DFT results

crystal & symmetry & case & method & remark & result & experimental value \\
\hline
CsRbLi$_4$As$_2$ & Pmm2 & - & MACE-MPA-0 (machine-learned potential) & - & bulk modulus K 18 GPa & - \\
Sc$_2$Ti$_3$N$_4$ & P-3m1 & +1% biaxial strain in the (0001) plane & MACE-MPA-0 (machine-learned potential) & - & strain energy per atom 3.221 meV per atom; mean in-plane stress σ$_∥$ (positive = tensile) 4.455 GPa & - \\
C$_6$H$_{10}$S$_2$ & P2$_1$/c & +1.5% biaxial strain in the (001) plane & rVV10 & doubtful & CBM effective mass 0.84 mₑ & - \\
Mo$_8$Ni & I4/mmm & - & DFT (r2SCAN) & - & mean atomic volume 15.2 Å³/atom & - \\
HfCuPb & P6$_3$/mmc & - & DFT-PBEsol & doubtful & electronic density of states near the Fermi level (within about 0.2 eV) 0.359 states/eV per atom & - \\
Ag3NO3Se & R3c & +0.5% uniaxial strain along [1-100] & hybrid DFT (HSE06) & - & calculated direct gap E$_g$,dir 1.986 eV & - \\
alpha2-Ti$_3$Al & - & +3.6% shear strain between [1-100] and [0001] & DFT (r2SCAN) & - & nearest-neighbor distance averaged over all atoms 2.802 angstrom; distance from titanium to the closest atom in its first coordination shell 2.802 angstrom; distance from Ti to its farthest first-shell neighbor 2.947 angstrom & - \\
Bi & I4/mmm & - & DFT-PBEsol & - & mean atomic volume 30.1 Å³/atom & Bi (R-3m): volume 35.39 Å³/atom (diffraction) \\
Pd$_4$CoNi$_4$ & I4/mmm & - & hybrid DFT (HSE06) & - & calculated bandgap energy 0.00 eV & - \\
Nb$_2$Mo$_3$Se$_{10}$ & Cm & - & r2SCAN+D3(BJ) & - & mean atomic volume 20.9 Å³/atom & - \\
Au$_2$MoO$_4$ & Fd-3m & - & MGGAC & - & calculated bandgap energy 1.09 eV & - \\
Pb$_3$Si$_4$C$_2$Ge$_5$ & R3m & - & PET-OMAD-S (machine-learned potential) & - & mean atomic volume 21.5 Å³/atom & - \\
L10 CoPt & P4/mmm & +1.5% biaxial strain in the (001) plane & DFT (LDA) & - & electronic density of states near the Fermi level (within about 0.2 eV) 1.203 states/eV per atom; average Fermi velocity 3.793 10⁵ m/s; spin polarization near the Fermi level -54.32 %; maximum local spin moment 1.742 Bohr magnetons; μ$_{orb}$ of the most magnetic element 0.091 Bohr magnetons; strain energy per atom 7.355 meV per atom & CoPt (P4/mmm): ordered moment 1.7 μB (for Co, on a powder) \\
KUCuS$_3$ & Cmcm & +1.5% uniaxial strain along [001] & CHGNet 0.3.0 (machine-learned potential) & - & mean atomic volume 23.8 Å³/atom & unstrained KUCuS3 (Cmcm): volume 23.66 Å³/atom (293 K, diffraction) \\
LuNbS4 & C2/c, no. 15 & - & DFT (r2SCAN) & - & first-shell ⟨d⟩ at the S site 2.399 angstrom & - \\
Ba$_2$AlP$_2$ & Cmc2$_1$ & on the lattice of Ba2InP2 & DFT-PBEsol & doubtful & electronic density of states near the Fermi level (within about 0.2 eV) 0.344 states/eV per atom & - \\